Simulation summary

## Cr2TaNbC4 (P2/m)
PBEsol+SOC results
DOS within ~0.2 eV of EF: 0.532 states/eV per atom
largest atomic spin magnetic moment: 1.883 μB
maximum absolute local orbital moment: 0.006 μB

## In2CuAuSi4 (P3m1, no. 156)
PBEsol results
remark: doubtful
DOS within ~0.2 eV of EF: 0.426 states/eV per atom

## MgZr3O (Cmcm)
r²SCAN results
lattice constant a: 3.322 Å
b: 11.81 Å
lattice parameter c: 9.441 Å
ρ_calc: 5.633 g/cm^3
average nearest-neighbor distance: 2.409 Å

## ZnRhF6 (P3)
r²SCAN results
ρ_calc: 4.823 g/cm^3
average nearest-neighbor distance: 1.922 Å
lattice constant a: 4.972 Å
lattice parameter c: 13.62 Å

## Hf4Co2Cu (R-3m), +2.4% uniaxial strain along [0001]
r²SCAN results
lattice constant a: 4.394 Å
lattice parameter c: 21.80 Å
ρ_calc: 12.24 g/cm^3
average nearest-neighbor distance: 2.663 Å
minimum first-shell coordination distance d_min of Co: 2.648 Å
longest center-to-vertex distance in the Co coordination polyhedron: 3.118 Å

## SnNaScS4 (Imma, no. 74)
HISS results
electron effective mass: 0.29 mₑ

## AlAs (Cmcm, no. 63)
SG4 results
cell volume per atom: 17.9 Å³/atom
experiment: AlAs (F-43m): volume 22.67 Å³/atom (diffraction)

## CaSrP4O8 (Cm, no. 8)
rev-vdW-DF2 results
cell volume per atom: 15.7 Å³/atom

## CoPtCuAl3 (Pmm2)
PBEsol results
magnetic moment: 0.23 μ_B/atom

## Nb2TaCN2 (P3m1, no. 156)
r²SCAN results
cell volume per atom: 11.1 Å³/atom

## PdNiIn4 (P4/mmm), on the lattice of PdAuIn4
PBEsol results
DOS within ~0.2 eV of EF: 0.478 states/eV per atom

## Zn6Hg2S7Se (P3m1, no. 156)
MACE-MPA-0 (machine-learned potential) results
cell volume per atom: 22.2 Å³/atom

## triple perovskite Nb2NiBa3O9
PBEsol results
remark: doubtful: two programs disagree under PBEsol
calculated VBM–CBM gap: 1.37 eV

## Cs2LiScCl6 (Fm-3m)
r²SCAN results
cell volume per atom: 27.1 Å³/atom
experiment: Cs2LiScCl6 (R-3m): volume 27.66 Å³/atom (diffraction)

## FeCN2 (Cmcm, no. 63)
PBEsol results
remark: doubtful
calculated VBM–CBM gap: 0.00 eV

## TaSnTiSe6 (P3m1, no. 156)
r²SCAN results
DOS within ~0.2 eV of EF: 0.323 states/eV per atom